Computed values

Calculations on CuIn2GeO6 (P-6m2) with LDA yield a net spin moment of 0.10 μ_B/atom.
Calculations on CrNbO$_4$ (I-4m2, No. 119) ((110) plane strained biaxially by +1%) with HSEsol yield a net spin moment of 0.50 μ_B/atom.
Calculations on Ba$_2$ZrMoO$_6$ (Fm-3m, No. 225) with PBEsol yield a net spin moment of 0.06 μ_B/atom.
With r2SCAN, we obtain for Sc$_2$V$_2$GeSi (P4mm, No. 99) a net spin moment of 0.18 μ_B/atom.
With PBEsol, we obtain for Fe$_4$Co (Fmmm, No. 69) (+3% axial strain along [100] at fixed cross-section) a net spin moment of 2.24 μ_B/atom.
Calculations on FeScO3 (R32) (on the lattice of FeGaO3) with AM05 yield a net spin moment of 0.00 μ_B/atom.
Calculations on Fe3Au (Pm-3m) with r2SCAN yield a net spin moment of 2.22 μ_B/atom.
Experiment gives GdRu2Ge2 (I4/mmm) a saturation moment per atom of 1.4 μB (in a saturating field, 2 K, vibrating-sample magnetometry). Calculations on GdRu$_2$Ge$_2$ (I4/mmm, No. 139) with r2SCAN+rVV10 yield a net spin moment of 1.44 μ_B/atom.
Calculations on PbVNAs (P3m1, No. 156) with PBEsol yield a net spin moment of 0.28 μ_B/atom.
With PBE, we obtain for ScCrB$_4$ (Pbam, No. 55) a net spin moment of 0.00 μ_B/atom.
With optB86b-vdW, we obtain for CoPtAl$_2$ (P4/mmm, No. 123) (+2% biaxial strain in (001), no Poisson relaxation) a net spin moment of 0.18 μ_B/atom.
Calculations on a nanosheet of RuFeCSe (at the lattice parameters of RuFeCTe) with PBE yield a net spin moment of 0.42 μ_B/atom.
Calculations on MgCr$_4$O$_8$ (F-43m, No. 216) (AFM, alternating (001) planes) with PBEsol yield a net spin moment of 0.00 μ_B/atom.
Calculations on CsFeGe3O8 (C2) with PBE+U yield a net spin moment of 0.00 μ_B/atom.
With PBE, we obtain for Ni$_2$NBr (P-6m2, No. 187) a net spin moment of 0.00 μ_B/atom.